DFT results

When tetragonal YCoGa5 (P4/mmm, No. 123) (pressure: 3 GPa) is calculated with DFT-r2SCAN, the lowest optical-branch frequency at the BZ center (negative for an imaginary mode) is 90.99 cm⁻¹.
When tetragonal HfZr3O8 (I-42m, No. 121) (+1.5% strain applied along the [110] axis) is calculated with PET-OMat-S (machine-learned potential), the cell volume per atom is 11.5 Å3/atom.
When monoclinic Co2Cu2AlGaAs2 (Pm, No. 6) (ε_biax = +2.4% in the (100) plane) is calculated with DFT-PBE, the a-axis lattice constant is 5.598 Å, the lattice parameter b is 3.424 Å, the unit cell dimension c is 5.997 Å, the mass per unit volume is 7.099 g/cm^3, the average nearest-neighbor distance is 2.367 Å and the shortest center-to-vertex distance in the Ga coordination polyhedron is 2.381 Å.
We ran rSCAN on InAlTe3 (Cm) (remark: doubtful: it includes the strain energy of another functional's geometry) and found that its heat of formation is -0.38 eV atom⁻¹.
When YAlO3 (P63/mmc) is measured, the volume is 12.34 Å³/atom (diffraction). When cubic perovskite YAlO3 (Pm-3m) is calculated with DFT-PBE, the cell volume per atom is 10.3 Å3/atom.
We ran PET-OMat-S (machine-learned potential) on rhombohedral RuFe3Pb4 (R3, No. 146) (remark: doubtful: it relaxed to a cell whose proportions differ from the given one's by over 8%) and found that its cell volume per atom is 20.2 Å3/atom.
We ran GW (G0W0@LDA) on trigonal InAlSb2 (P3m1, No. 156) (shear strain of +1.8% between the [11-20] and [0001] directions) and found that its calculated E_g is 0.84 eV.
When hexagonal Ta3SnTe6 (P6_3/mcm, No. 193) is calculated with DFT-PBE, the mass per unit volume is 7.965 g/cm^3, the average nearest-neighbor distance is 2.842 Å, the a-axis lattice constant is 6.482 Å, the unit cell dimension c is 16.35 Å and the Te-site bond length averaged over the 3 nearest neighbours is 2.812 Å.
When orthorhombic HfSnO4 (Cmmm, No. 65) is calculated with DFT-PBE (remark: doubtful; without LO-TO splitting), the ω_max(Γ) is 741 cm⁻¹.
Experiment gives NbO2 (I41/a) a formation enthalpy of -799 kJ/mol, or -2.76 eV/atom (298 K). We ran DFT-PBE on NbO2 (I41/amd) and found that its heat of formation is -2.55 eV atom⁻¹.
In experiments on unstrained HfSiSe (P4/nmm), the volume is 18.27 Å³/atom (diffraction). We ran DFT-PBE on tetragonal HfSiSe (hafnium silicon selenide) (P4/nmm, No. 129) (ε_biax = +2% in the (001) plane) and found that its cell volume per atom is 18.6 Å3/atom.
We ran SevenNet-0 (machine-learned potential) on Ca2HfRuO6 (C2/m) (remark: without LO-TO splitting) and found that its ω_max(Γ) is 738 cm⁻¹.
When Al8Se5S3 (Pm) (+2.4% biaxial strain in the (001) plane, other dimensions held) is calculated with HSE06@PBE, the calculated minimum direct band gap is 1.830 eV.
When monoclinic Ba2NiOF5 (C2/c, No. 15) is calculated with PBE+U, the cell volume per atom is 15.6 Å3/atom.
When monoclinic MgAlSe2I (P2/m, No. 10) is calculated with PW91, the calculated E_g is 1.12 eV.
When cubic caesium silver indium bromide is calculated with MACE-MPA-0 (machine-learned potential), the cell volume per atom is 35.5 Å3/atom.
We ran DFT-PBE on edgarbaileyite (Hg6Si2O7) (+1% strain applied along the [010] axis) (remark: doubtful: the k-points may have missed a band edge, or a crossing of bands) and found that its effective mass of electrons is 0.51 m_e.
We ran DFT-PBE on orthorhombic HfTi3O8 (Immm, No. 71) and found that its d_max from O to its first coordination shell is 2.080 Å.
We ran rev-vdW-DF2 on MgCdZn2O4 (P4mm) and found that its cell volume per atom is 13.4 Å3/atom.
We ran DFT-PBEsol on tetragonal TaIrCo2 (P4/mmm, No. 123) (pressure: 5 GPa) and found that its cell volume per atom is 12.5 Å3/atom.
Experiment gives unstrained Ag (P63/mmc) a volume of 17.81 Å³/atom (diffraction). When hcp Ag (P63/mmc) (-1% uniaxial strain along [0001]) is calculated with EAM (force field), the cell volume per atom is 17.1 Å3/atom.
When monoclinic Ba2FeB2O6 (P2_1/c, No. 14) is calculated with DFT-r2SCAN, the largest on-site spin moment is 3.650 Bohr magnetons.
We ran DFT-PBEsol on orthorhombic PdAuSn8 (C222, No. 21) (-1.6% strain applied along the [010] axis) and found that its DOS within ~0.2 eV of E_F is 0.373 states/eV per atom, its strain energy is 1.328 meV per atom and its σ_uniaxial (tensile > 0) is -1.096 GPa.
We ran PET-OMat-S (machine-learned potential) on trigonal AuCuSnBi (P3m1, No. 156) and found that its cell volume per atom is 22.9 Å3/atom.
Experiment gives KCuO (KAgO type, I-4m2) a density of 3.32 g/cm³ (X-ray density). When KCuO (F-43m) is calculated with DFT-PBE, the mass per unit volume is 3.922 g/cm^3, the average nearest-neighbor distance is 2.536 Å, the a-axis lattice constant is 5.857 Å and the Cu-site bond length averaged over the 4 nearest neighbours is 2.536 Å.
We ran DFT-PBE on ScAlN2 (P3m1) (remark: doubtful) and found that its directionally averaged hole effective mass (harmonic mean) is 7.358 m_e.
We ran DFT-PBEsol on tetragonal Ta2WRu (P4/mmm, No. 123) (-3% strain applied along the [110] axis) (remark: without LO-TO splitting) and found that its ω_max(Γ) is 206 cm⁻¹.
We ran DFT-PBEsol on monoclinic Ge3SiO8 (C2/m, No. 12) and found that its calculated E_g is 2.34 eV.
When trigonal InGa2N2As (P3m1, No. 156) is calculated with DFT-r2SCAN, the DOS within ~0.2 eV of E_F is 0.075 states/eV per atom.
When PbFCl-type BaFI (-2.25% strain applied along the [110] axis) is calculated with DFT-PBEsol (remark: doubtful: it relaxed to a cell whose proportions differ from the given one's by over 8%), the directionally averaged hole effective mass (harmonic mean) is 0.840 m_e, the strain energy is 2.247 meV per atom and the σ_uniaxial (tensile > 0) is -1.112 GPa.
We ran DFT-r2SCAN on hexagonal Sr3Ir2NiO9 (P6_3/mmc, No. 194) and found that its net magnetization is 0.00 μ_B/atom.
Experiment gives YZn (Pm-3m) a volume of 22.56 Å³/atom (diffraction). When B2 YZn (Pm-3m, No. 221) is calculated with DFT (LDA), the cell volume per atom is 21.0 Å3/atom.